Calculated properties

crystal; space group; case; method; remark; result; experimental value
Cs3Bi; Fm-3m; at 2 GPa; LDA; doubtful; "average high-frequency dielectric constant 9.749; mean long-wavelength refractive index 3.122"; -
Li6CdO4; P4_2/nmc, #137; -; PBE; -; mean atomic volume 10.1 Å^3/atom; -
zinc-blende CuO; -; -; PBE; -; bulk elastic modulus 135 GPa; -
Mg4MnO5; R-3m, #166; +0.8% uniaxial strain along [0001]; PBEsol+U; -; net spin moment 0.50 μB/atom; -
ZnSnS2; Pm, #6; -; PBEsol; -; theoretical band-gap energy 0.40 eV; -
Pb2OF5; C2/m, #12; -; SevenNet-l3i5 (machine-learned potential); -; formation energy -1.85 eV atom⁻¹; -
AuBiAsI; R3m, #160; -; PBE+D3(BJ); without LO-TO splitting; highest optical phonon frequency at Γ 257 cm^-1; -
Pt4SSe7; P3m1, #156; -; rev-vdW-DF2; -; mean atomic volume 20.2 Å^3/atom; -
SnGe2C3; Cm, #8; -; PET-MAD-S 1.6 (machine-learned potential); -; bulk elastic modulus 163 GPa; -
GeSiO4; Cmmm, #65; -1.5% uniaxial strain along [100]; PBEsol; -; total (electronic + ionic) dielectric constant 12.0; -
cubic Laves phase NbCo2; -; -1.5% biaxial strain in the (110) plane; PBE; -; "DOS near EF (about ±0.2 eV) 1.593 states/eV per atom; strain-induced change in total energy 8.338 meV/atom; average of the two in-plane principal stresses (tension taken as positive) -6.939 GPa"; -
Al4PAs3; Pc, #7; -; LDA; doubtful: it includes the strain energy of another functional's geometry; formation energy -0.50 eV atom⁻¹; -
MgMnGe; P4/nmm, #129; -0.75% uniaxial strain along [001]; PBE; -; net spin moment 0.69 μB/atom; -
KAlZr2O6; Amm2, #38; -; SevenNet-l3i5 (machine-learned potential); -; formation energy -2.79 eV atom⁻¹; -
CdHgSSe; P3m1, #156; -; PBEsol0; -; theoretical band-gap energy 1.17 eV; -
Ag2PdSn; Pm, #6; +2% biaxial strain in the (001) plane; PBEsol; -; DOS near EF (about ±0.2 eV) 0.400 states/eV per atom; -
vacancy-ordered double perovskite Cs2HfI6; -; -; PBEsol; -; bulk elastic modulus 11 GPa; -
Hf2Au; I4/mmm; +0.75% biaxial strain in the (001) plane; PBE; -; "DOS near EF (about ±0.2 eV) 0.381 states/eV per atom; avg. Fermi velocity vF 4.619 10⁵ m/s; strain-induced change in total energy 0.983 meV/atom; average of the two in-plane principal stresses (tension taken as positive) 1.113 GPa"; -
NaLiMn2O4; P2; -2% uniaxial strain along [001]; PBEsol; -; "maximum first-shell bond length around oxygen 2.356 Å; average strain perpendicular to the loading direction 0.495 %"; -
tetrataenite (NiFe); -; started as Cmmm; PBEsol; -; "DOS near EF (about ±0.2 eV) 0.631 states/eV per atom; avg. Fermi velocity vF 4.585 10⁵ m/s; spin polarization around the Fermi energy -29.99 %; largest on-site spin moment 2.517 Bohr magnetons; relative energy vs. the P-6m2 polymorph -68.27 meV/atom"; Fe0.5Ni0.5 (alloy, Fm-3m): ordered moment 2.6 μB (for Fe, neutron diffraction and magnetometry)
PdCuSn8; C222, #21; +2.4% uniaxial strain along [100], other dimensions held; PBE; -; "⟨dNN⟩ 2.829 Å; shortest Cu nearest-neighbour distance 2.813 Å; maximum first-shell bond length around copper 2.847 Å"; -
AlB3N2As2; Pmm2, #25; -; r2SCAN; doubtful; directionally averaged hole effective mass (harmonic mean) 0.317 m₀; -
Co; Fm-3m; -; CHGNet 0.3.0 (machine-learned potential); -; mean atomic volume 10.8 Å^3/atom; volume 11.17 Å³/atom (diffraction)
Dy2FeGe3; P63/mmc; -; PBE; -; mean atomic volume 19.7 Å^3/atom; -